Computed values

With PBE, we obtain for SbAlNAs in P3m1 a volume per atom of 21 Å³ per atom.

Calculations on F1 O1 V1 in P2_1/c (uniaxially strained by -0.5% along [001]) with PBEsol yield a volume per atom of 10 Å³ per atom.

With PET-OMat-S (machine-learned potential), we obtain for hafnium zirconium niobium oxide (HfZr2NbO8) in P-4m2 (ε_biax = -1.5% in the (110) plane) a volume per atom of 11 Å³ per atom.

Measurements on B2 Mo5 Si1 (I4/mcm) at ambient pressure find a volume of 12.47 Å³/atom (diffraction). With PBEsol, we obtain for B2 Mo5 Si1 in I4/mcm (at 20 GPa) a volume per atom of 12 Å³ per atom.

With PBEsol, we obtain for Ru2NiGe2Si in P3m1 (at 3 GPa) a volume per atom of 13 Å³ per atom.

In the lab, MgSiO3 (Pbca) shows a volume of 10.39 Å³/atom (diffraction). Calculations on HT-clinoenstatite MgSiO3 with PBEsol yield a volume per atom of 11 Å³ per atom.

With PBE, we obtain for the Fe-Co-Pd compound FeCo2Pd in P4mm a volume per atom of 12 Å³ per atom.

Calculations on LiVF5 in C2/c (spins ferromagnetic) with PBEsol (remark: doubtful) yield a volume per atom of 13 Å³ per atom.

With PET-OMat-S (machine-learned potential), we obtain for the Co-Cu compound CoCu in P3m1 (ε_biax = -1% in the (0001) plane) a volume per atom of 11 Å³ per atom.

With MACE-MPA-0 (machine-learned potential), we obtain for the Ir-Co compound IrCo2 in I4/mcm a volume per atom of 13 Å³ per atom.

In the lab, Fe3Sn (P63/mmc) shows a volume of 13.98 Å³/atom (diffraction). Calculations on the Fe-Sn compound Fe3Sn in Fm-3m (ferromagnetic (110) sheets with alternating magnetization) with r2SCAN yield a volume per atom of 14 Å³ per atom.

Calculations on HfTa2MoC4 in R3m (+3% uniaxial strain along [1-100]) with r2SCAN yield a volume per atom of 11 Å³ per atom.

With PBEsol, we obtain for indium gallium aluminum nitride (InGa3Al2N6) in Pm (uniaxially strained by -1% along [010]) a volume per atom of 12 Å³ per atom.

In the lab, unstrained BaTiO3 (Amm2) shows a volume of 12.85 Å³/atom (diffraction). With PBE, we obtain for BaTiO3 in Amm2 (+2.4% biaxial strain in the (100) plane) a volume per atom of 14 Å³ per atom.

Calculations on copper cadmium arsenide (CuCd4As3) in P-6m2 (at 6 GPa) with MACE-MPA-0 (machine-learned potential) yield a volume per atom of 20 Å³ per atom.

Calculations on Hf2Si2PI in P4mm (-1% uniaxial strain along [001]) with PBEsol yield a volume per atom of 19 Å³ per atom.

Calculations on BAlAs2 in P-3m1 with optB88-vdW yield a volume per atom of 16 Å³ per atom.

Calculations on C1 Nb2 O1 in P-6m2 (at 15 GPa) with PBEsol yield a volume per atom of 11 Å³ per atom.

Calculations on FeCoGa2 in P4/mmm with PBEsol yield a volume per atom of 12 Å³ per atom.

With MACE-MPA-0 (machine-learned potential), we obtain for Mg2 O8 Si1 Sn2 in C2/m a volume per atom of 12 Å³ per atom.

Experimentally, Ge1 S1 (Pnma) has a volume of 20.54 Å³/atom (diffraction). With LDA, we obtain for Ge1 S1 in F-43m a volume per atom of 26 Å³ per atom.

With PBE+U, we obtain for rubidium nickel lead fluoride (RbNiPbF7) in Cmcm a volume per atom of 16 Å³ per atom.

Calculations on PbTi2HfO6 in P4/mmm with r2SCAN yield a volume per atom of 12 Å³ per atom.

With PBE, we obtain for strontium iron nickel germanide (Sr3Fe4Ni2Ge6) in Immm a volume per atom of 18 Å³ per atom.